HSE06 hybrid DFT gives LiPbInO4 [P4322] a calculated Eg^dir of 2.79 eV.
DFT (PBEsol) gives H at an interstitial site in Al₃Zr₅C [P6₃/mcm] a H–host binding energy for a single guest atom of 0.68 eV, a relaxation volume of one H interstitial of 1.6 Å^3 and a Δμ_tot of the cell upon incorporation of a single H atom of 0.00 Bohr magnetons.
HSE06 hybrid DFT predicts that chalcopyrite AlAgSe₂ [I4̄2d] has a mean atomic volume of 24.8 Å^3/atom. Experiment gives it a volume of 23.83 Å³/atom (diffraction).
r2SCAN meta-GGA gives half-Heusler IrHfSb [F4̄3m] a bulk modulus of 169 GPa.